When the (11-20) surface of InScNBi [P3m1] (5.3 Å film) is calculated with DFT-PBE, the computed band gap E_g is 0.00 eV.
When layered perovskite KLaTiO4 is calculated with DFT-HSE06, the computed band gap E_g is 4.12 eV. In the lab, it shows a band gap of 4.09 eV (powder).